According to MACE-MPA-0 (machine-learned potential), delafossite AgTaN2 in R-3m (+2% biaxial strain in the (0001) plane) has a strain energy Es of 11.66 meV/atom and an average of the two in-plane principal stresses (tension taken as positive) of 6.386 GPa.
According to PBEsol, monoclinic K2SnBr6 (ε_biax = -1% in the (001) plane) has an average volume per atom of 32 Å3/atom.
According to PBE, cubic PbHfO3 in Pm-3m has an average volume per atom of 14 Å3/atom. In experiments on PbHfO3 (Pbam), the volume is 14.10 Å³/atom (100 K, diffraction).
According to r²SCAN, platinum tin silicide (Pt2SnSi) in Pmn2_1 (ε_biax = -2% in the (001) plane) (remark: doubtful) has a strain energy Es of 10.75 meV/atom.
At the PBEsol level, CaMgOS in R3m shows a CBM effective mass of 0.34 m_0.
At the LDA level, NbTi3C2Si2 in Pmm2 shows a computed bandgap of 0.0 eV.
According to HSE06@PBE, moissanite-6H (SiC) (ε_biax = +2% in the (10-10) plane) has a computed bandgap of 2.7 eV. Experimentally, unstrained SiC (6H, P63mc) has a band gap of 2.86 eV (300 K).
According to PET-OMAD-S (machine-learned potential), Sn3Ge6Si in R3m has an E_f of 0.1 eV per atom.
At the SevenNet-l3i5 (machine-learned potential) level, Ce2SnO6 in P-3m1 shows a minimum optical phonon frequency ω_min at the Γ point (imaginary modes negative) of 78.54 cm⁻¹.
At the r²SCAN level, Zr3Ge3N8 in R3 (ε_biax = -2% in the (0001) plane) shows a computed lowest direct band-gap energy E_dir of 2.858 eV.
According to PBEsol, Pb2SSe in R-3m has a minimum optical phonon frequency ω_min at the Γ point (imaginary modes negative) of 54.59 cm⁻¹.
At the r²SCAN level, WMoS2Te2 in Cm (+0.75% biaxial strain in the (100) plane) shows an orientationally averaged effective hole mass (harmonic average) of 1.222 m_0.
According to HSE06@PBE, cesium gold oxide (CsAuO2) in Cmcm has a computed lowest direct band-gap energy E_dir of 3.709 eV.
At the PBEsol level, strontium titanium oxide (SrTiO3) in P4mm (P = 6 GPa) shows an a of 3.857 Å, a lattice constant c of 3.856 Å, a density of 5.312 g/cm3, a mean nearest-neighbour distance of 2.086 Å, a maximum first-shell bond length around titanium of 1.932 Å and a ΔV/V0 of -3.123 %. In the lab, SrTiO3 (Pm-3m) at ambient pressure shows a density of 5.1 g/cm³ (synthetic, specific gravity).
At the rev-vdW-DF2 level, BaGeF2I2 in R-3m (remark: doubtful) shows an orientationally averaged effective hole mass (harmonic average) of 1.870 m_0.
According to HSEsol, strontium tin titanium oxide (Sr2SnTiO6) in P4/mmm has a computed bandgap of 3.3 eV.
At the PET-OMat-S (machine-learned potential) level, W2B in Pbcn shows an average volume per atom of 13 Å3/atom. When W2B (I4/mcm) is measured, the volume is 12.26 Å³/atom (diffraction).
At the PBE level, rutile HfO2 in P4_2/mnm (under biaxial strain of +3.6% in the (001) plane, other dimensions fixed) shows a minimum optical phonon frequency ω_min at the Γ point (imaginary modes negative) of 86.48 cm⁻¹ and a direction-averaged optical dielectric constant of 4.625. In experiments on unstrained HfO2 (phase not stated), the electronic permittivity is 4 (from refractive index squared).
According to PET-OMAD-S (machine-learned potential), L10 PtPd has an E_f of 0.0 eV per atom.
At the PBE+U level, Pb2CrTaO6 in Fm-3m shows an E_f of -2.4 eV per atom.
At the r²SCAN level, indium gallium aluminum arsenide (InGa2AlAs4) in Cm shows a density of 4.988 g/cm3, a mean nearest-neighbour distance of 2.475 Å, an a of 15.18 Å, a lattice parameter b of 4.076 Å, a lattice constant c of 7.055 Å and a conventional unit-cell parameter β of 117.6 °.
At the PBE level, platinum nickel silicide (PtNi2Si6) in P-3m1 shows a computed bandgap of 0.0 eV.
According to PBEsol, a sheet of WTeSe (+2.25% biaxial strain in its plane) has an electron affinity (EA) of 3.8 eV.
At the PBEsol level, SnGeO3 in C2/c shows an orientationally averaged effective hole mass (harmonic average) of 1.187 m_0.
According to PBEsol, Pb2OS in P-4m2 (remark: doubtful: the gap is so narrow that the bands may be crossed or inverted) has a computed bandgap of 0.1 eV.
At the PBEsol level, LaBO3 in Pnma (P = 1.5 GPa) shows a maximum first-shell bond length around boron of 1.377 Å and a ΔV/V0 of -1.348 %.
At the SCAN level, RuCo in Pm-3m shows a magnetic moment of 1.2 μ_B/atom.
According to r²SCAN, LiCrSi2O6 pyroxene in C2/c (FM state) has an a of 9.575 Å, a lattice parameter b of 8.604 Å, a lattice constant c of 5.286 Å, a density of 3.435 g/cm3, a mean nearest-neighbour distance of 1.688 Å and a conventional unit-cell parameter β of 110.4 °.
At the HSE06@PBE level, Y2O2Se in P-3m1 shows a computed lowest direct band-gap energy E_dir of 3.355 eV.
According to WC, BeCo2O3 in Imm2 (-3% biaxial strain in the (001) plane) has a magnetic moment of 0.0 μ_B/atom.
According to PBE+D3(BJ), AgSbS2 in R-3m has an E_f of -0.3 eV per atom. Measurements on AgSbS2 (phase not stated) find a formation enthalpy of -103 kJ/mol (298 K, EMF).
At the PET-OMat-S+D3(BJ) (machine-learned potential) level, MgZnO2 in Pmc21 shows a minimum optical phonon frequency ω_min at the Γ point (imaginary modes negative) of 97.63 cm⁻¹.